Task: estimate the rVV10 result for NbPt<sub>4</sub>Se<sub>8</sub>Te<sub>2</sub> (P3m1) (pressure: 1 GPa).
Answer: mean density of states in a window of roughly ±0.4 eV centred on E<sub>F</sub> 0.395 states/eV per atom

Task: estimate the DFT-PBEsol result for RuNiAl2 (P4/mmm) (+3% biaxial strain in the (100) plane, other dimensions held).
Answer: calculated band gap 0.00 eV

Task: estimate the r2SCAN+SOC result for Mg<sub>2</sub>PtPd<sub>3</sub> (Cmmm).
Answer: volume 15.4 A^3/atom

In experiments on NiMn (Pm-3m), the volume is 13.23 Å³/atom (diffraction).
Task: estimate the hybrid DFT (HSE06) result for CsCl-type NiMn.
Answer: volume 13.0 A^3/atom

Task: estimate the MVS result for cubic ScPb<sub>2</sub>TaO<sub>6</sub> (pressure: 3 GPa).
Answer: electron band mass 0.28 m_0

Task: estimate the hybrid DFT (HSE06) result for Ba4PtSI2 (P2/m).
Answer: calculated band gap 0.00 eV

Task: estimate the PET-OMat-S (machine-learned potential) result for MnCo<sub>3</sub>Al<sub>2</sub> (P-3m1).
Answer: volume 11.6 A^3/atom

Q: What does vdW-DF give for IrCuO<sub>4</sub> (Cmmm)?
A: The mean density of states in a window of roughly ±0.2 eV centred on E<sub>F</sub> is 0.761 states/eV per atom, the spin polarization near the Fermi level is 12.58 % and the largest atomic spin magnetic moment is 0.050 Bohr magnetons.

Task: estimate the r2SCAN+D3(BJ) result for CSe2 (P42/mnm) (at 1.5 GPa).
Answer: volume 26.1 A^3/atom

Task: estimate the DFT (r2SCAN) result for IrB<sub>2</sub> (Pmmn) (pressure: 5 GPa).
Answer: volume 9.4 A^3/atom

Q: What does DFT-PBEsol give for In<sub>5</sub>AlP<sub>5</sub>Sb (Pmm2) (-2% uniaxial strain parallel to [100])?
A: The volume is 25.6 A^3/atom.

Task: estimate the DFT (LDA) result for PtN<sub>2</sub> (Pa-3) (+1.6% (001) biaxial strain) (remark: doubtful).
Answer: electron band mass 0.52 m_0

Q: What does DFT (r2SCAN) give for In<sub>3</sub>AuAl<sub>3</sub>Ge<sub>2</sub> (P-62m) (+2.4% (10-10) biaxial strain, out-of-plane dimension fixed)?
A: The mean density of states in a window of roughly ±0.2 eV centred on E<sub>F</sub> is 0.365 states/eV per atom and the average in-plane stress (tensile positive) is 3.325 GPa.

Q: What does DFT (r2SCAN) give for HfNb<sub>4</sub> (C2/m) (in the TiNb<sub>4</sub> lattice)?
A: The calculated band gap is 0.00 eV.

Q: What does HSE06+D3 give for CO (Pnma) (at 0.5 GPa)?
A: The volume is 19.7 A^3/atom.

Task: estimate the MACE-MPA-0 (machine-learned potential) result for PbSbAsO<sub>6</sub> (P312) (in the BaSbAsO<sub>6</sub> lattice).
Answer: shear modulus (VRH average) 37.25 GPa, modulus of elasticity (Hill average) 95.11 GPa, elastic constant C<sub>11</sub> 193.2 GPa, elastic constant C<sub>12</sub> 83.11 GPa, elastic constant C<sub>13</sub> 20.90 GPa and elastic constant C<sub>33</sub> 84.09 GPa